HfW4C5 (P-6m2)
functional: MACE-MPA-0 (machine-learned potential)
volume: 11 Å³/atom

LuCu6Al6 (Immm), -1.6% biaxial strain in the (001) plane
functional: PBE
volume: 14 Å³/atom

AlBN2, 2D slab
functional: PET-OMat-S (machine-learned potential)
remark: without LO-TO splitting
highest zone-center phonon frequency: 1258 cm-1

pyrite-type ZnSe2
functional: PBEsol
shear modulus (Hill average): 30.59 GPa
Young's modulus (Hill average): 80.13 GPa
elastic constant C11: 98.11 GPa
elastic constant C12: 56.22 GPa
elastic constant C44: 39.43 GPa

MnFePd3Ni3 (Pmmm), at 1.5 GPa
functional: BLYP
net magnetic moment: 1.2 μB/atom

InGaO3 (Cm), (001) plane strained biaxially by +2.4%
functional: PBEsol
volume: 12 Å³/atom
measured: unstrained InGaO3 (P63/mmc): volume 11.42 Å³/atom (diffraction)

KO3Br (R3m), (0001) plane strained biaxially by -3%
functional: GLLB-SC
mean electron effective mass: 1.03 m_e

rock-salt GaAs
functional: MACE-MPA-0 (machine-learned potential)
longitudinal speed of sound in a polycrystal: 4.383 km/s
transverse speed of sound in a polycrystal: 2.365 km/s
elastic Debye temperature: 294.7 K
measured: GaAs (F-43m): longitudinal speed of sound 5150 m/s, or 5.15 km/s, transverse speed of sound 3.35 km/s (300 K), Debye temperature 360 K (effective value at 300 K)

SnReSSe3 (P3m1)
functional: PBE+D3(BJ)
density of states within about 0.2 eV of the Fermi level: 0.554 states/eV per atom

CaZn2 (P6/mmm), +2% biaxial strain in the (0001) plane
functional: MACE-MPA-0 (machine-learned potential)
energy relative to the unstrained cell: 4.722 meV/atom
mean in-plane stress, positive in tension: 1.706 GPa

AuCu2In3 (P-3m1)
functional: PET-OMat-S (machine-learned potential)
remark: without LO-TO splitting
highest zone-center phonon frequency: 226 cm-1

Ge7C (P-43m)
functional: MACE-MPA-0 (machine-learned potential)
remark: without LO-TO splitting
highest zone-center phonon frequency: 410 cm-1